Simulation summary

scandium indium oxide (Sc9In3O2) in P-3m1, S replacing O (S_O), substituted fraction x = 1/4
functional: DFT (r2SCAN)
energy of substitution: 2.8 eV

ScCoNiGe2 in I-4m2
functional: PET-OMat-S (machine-learned potential)
lowest zone-center optical phonon frequency (negative if imaginary): 130.2 cm⁻¹

Zr-Ru-Ni-Ga compound Zr3Ru2NiGa3 in P-62m, (10-10) face, 18.4 Å thick layer
functional: optPBE-vdW
remark: doubtful: it includes the strain energy of another functional's geometry
surface energy σ: 2.0 J/m²

CdAlSbSe in R3m, Ga substituting for Al, 12.5% Ga
functional: DFT-PBEsol
calculated largest energy gap near the Fermi level: 0.373 eV
calculated gap between the highest occupied and lowest unoccupied levels: 0.373 eV

CoI2O6(100) slab in P2_1, 10.8 Å thick layer
functional: PBEsol+DMFT
maximum dynamically screened moment of a d shell in the paramagnetic state: 2.907 μ_B
largest instantaneous d-shell magnetic moment: 2.928 μ_B

Mg2AgInS4 in Cm
functional: DFT (r2SCAN)
ΔE_f: -1.1 eV per atom

Pt3Se4Te2 in Cm
functional: r2SCAN+D3(BJ)
average volume per atom: 22 Å3/atom

Hf-Zr compound HfZr2 in P6/mmm, neutral Zr-site vacancy (V_Zr), 36-atom supercell
functional: DFT (r2SCAN)
electronic DOS in a window of about ±0.4 eV centered on the Fermi energy: 0.958 states/eV per atom

iron cobalt boride (FeCo3B4) in Pm
functional: DFT (LDA)
electronic DOS in a window of about ±0.4 eV centered on the Fermi energy: 0.710 states/eV per atom
spin polarization around the Fermi energy: -23.51 %
maximum local spin moment: 0.824 μ_B

ZrMo3Hf2Ta2C4N4 in C2/m
functional: PET-MAD-S 1.6 (machine-learned potential)
remark: doubtful: the cell and its end members may not have kept one structure
enthalpy of mixing ΔH_mix from the C2/m end members Zr2HfTaC2N2 and Mo2HfTaC2N2: 21.22 meV per atom

BiGaO3 in P21/c, (001) surface, 11.3 Å film
functional: r2SCAN+rVV10
electron affinity χ: 2.7 eV

hafnium titanium boride (HfTiB4) in I-4m2, Ag replacing Ti (Ag_Ti), substituted fraction x = 1/9
functional: hybrid DFT (HSE06)
calculated gap between the highest occupied and lowest unoccupied levels: 0.000 eV

niobium tungsten oxide (NbWO4) in I4_1md, (110) face, 9.8 Å thick layer
functional: hybrid DFT (HSE06)
IP: 5.1 eV

Zr-Zn-Sn compound Zr5ZnSn3 in P6_3/mcm, Al replacing Zn (Al_Zn), substituted fraction x = 1/4
functional: DFT (r2SCAN)
a: 8.682 Å
lattice parameter c: 5.893 Å
average distance from the impurity site to the 8 nearest atoms: 2.801 Å
per-atom volume change ΔV/V_0: 0.225 %

Cd5ZnSe5Te in Pmm2, neutral Cd-site vacancy (V_Cd) (site 3 of 5), 24-atom cell, chemical potentials of the pure elements
functional: DFT (r2SCAN)
E_form: 2.7 eV

mercury arsenide (HgAs2) in P-3m1
functional: PET-OMAD-S+D3(BJ) (machine-learned potential)
bulk modulus B_0: 49 GPa

Bi5SbS4Te5 in Cm, ultrathin sheet, 1 layer thick
functional: DFT (LDA)
remark: doubtful: it includes the strain energy of another functional's geometry
ΔE_f: -0.2 eV per atom

Zn2WO4 in C2/c, (001) surface, 8.7 Å film
functional: DFT-PBEsol
remark: doubtful: the cells may differ in a second way, such as a distortion that only some of them made, so their differences needn't come from the stated change
electron affinity χ: 3.8 eV

iron cobalt germanide (Fe5CoGe6) in P2/m
functional: DFT-PBEsol
electronic DOS in a window of about ±0.4 eV centered on the Fermi energy: 0.792 states/eV per atom
spin polarization around the Fermi energy: -50.14 %
maximum local spin moment: 1.448 μ_B

Mn-Co-Ga compound Mn2CoGa in F-43m, vanadium replacing Co, substituted fraction x = 1/8
functional: r2SCAN+rVV10
remark: doubtful: the average over energy may be far from the value at the Fermi level itself, and can even change the other way
electronic DOS in a window of about ±0.4 eV centered on the Fermi energy: 0.403 states/eV per atom
spin polarization around the Fermi energy: 9.15 %

scandium zirconium silicide (ScZrSi) in P-62m, neutral Zr-site vacancy (V_Zr), 27-atom supercell
functional: DFT (r2SCAN)
electronic DOS in a window of about ±0.4 eV centered on the Fermi energy: 0.888 states/eV per atom

L10 NiPt in P4/mmm
functional: vdW-DF2
electronic DOS in a window of about ±0.4 eV centered on the Fermi energy: 1.443 states/eV per atom
spin polarization around the Fermi energy: -35.70 %
maximum local spin moment: 0.673 μ_B
lab value: Ni0.5Pt0.5 (alloy, Fm-3m): ordered moment = 0.28 μB (for Ni, magnetic diffuse neutron scattering)

strontium gallium silicide (SrGaSi) in I4_1md, neutral Ga-site vacancy (V_Ga), 30-atom cell, chemical potentials of the pure elements
functional: hybrid DFT (HSE06)
remark: doubtful: it includes the strain energy of another functional's geometry
E_form: 1.0 eV

Zr-Pt-Ag compound ZrPt2Ag in I4/mmm, Ir replacing Pt (Ir_Pt), substituted fraction x = 1/16
functional: r2SCAN+SOC
remark: doubtful: it includes the strain energy of another functional's geometry
energy of substitution: 0.6 eV